DFT results

KYS2 (R-3m), (11-20) surface, 4.1 Å film by DFT (PBEsol) => computed smallest direct gap 2.999 eV
anatase TiO2 (I41/amd), (110) surface, 6.7 Å film by r2SCAN meta-GGA => computed smallest direct gap 2.615 eV [experiment: bulk TiO2 (anatase, I41/amd): smallest direct gap 3.5 eV]
theta-Al<sub>2</sub>O<sub>3</sub> by PBE+D4 => computed smallest direct gap 4.779 eV [experiment: Al2O3 (R-3c): band gap 8.8 eV]
MgMnN<sub>2</sub> (No. 122), (110) surface plane, 6.4 Å film by RPBE (remark: doubtful: the gap is so narrow that the bands may be crossed or inverted) => computed smallest direct gap 0.229 eV
cubic CaF<sub>2</sub>, (111) surface plane, 15.6 Å film by HSE06 hybrid DFT => computed smallest direct gap 8.802 eV [experiment: bulk CaF2 (fluorite, Fm-3m): smallest direct gap 11.7 eV (single crystal, Γ15-Γ1 interband transition, above exciton peak, reflection spectra)]
CdCl<sub>2</sub> (No. 115), nanosheet, 3 layers by PBE0@PBE (remark: doubtful: the cell may not be fully relaxed) => computed smallest direct gap 5.344 eV [experiment: bulk CdCl2 (R-3m): band gap 6.4 eV (single crystal, near-normal-incidence reflectance)]
InGa2N3 (Imm2) by HSE06@PBE => computed smallest direct gap 1.615 eV
ordered Sn<sub>0.25</sub>Si<sub>0.25</sub>Ge<sub>0.5</sub> (No. 122), (110) surface plane, 8.3 Å film, hydrogen-capped by HSE06@PBE => computed smallest direct gap 1.727 eV
MgSSeZn (No. 156), (11-20) surface plane, 8.0 Å film by DFT (PBEsol) => computed smallest direct gap 2.585 eV
CuP<sub>2</sub> (No. 14), (001) surface plane, 13.7 Å film by DFT (PBE) (remark: doubtful: the gap is so narrow that the bands may be crossed or inverted) => computed smallest direct gap 0.260 eV
KS<sub>2</sub>Sb (No. 15), (001) surface plane, 11.9 Å film by PBE+D3(BJ) => computed smallest direct gap 1.450 eV [experiment: bulk KS2Sb (C2/c): band gap 1.67 eV (polycrystal, 300 K, database entry flagged as not calculated)]
Cl<sub>2</sub>CsI (No. 166), (10-10) surface plane, 7.2 Å film by DFT-LDA => computed smallest direct gap 2.060 eV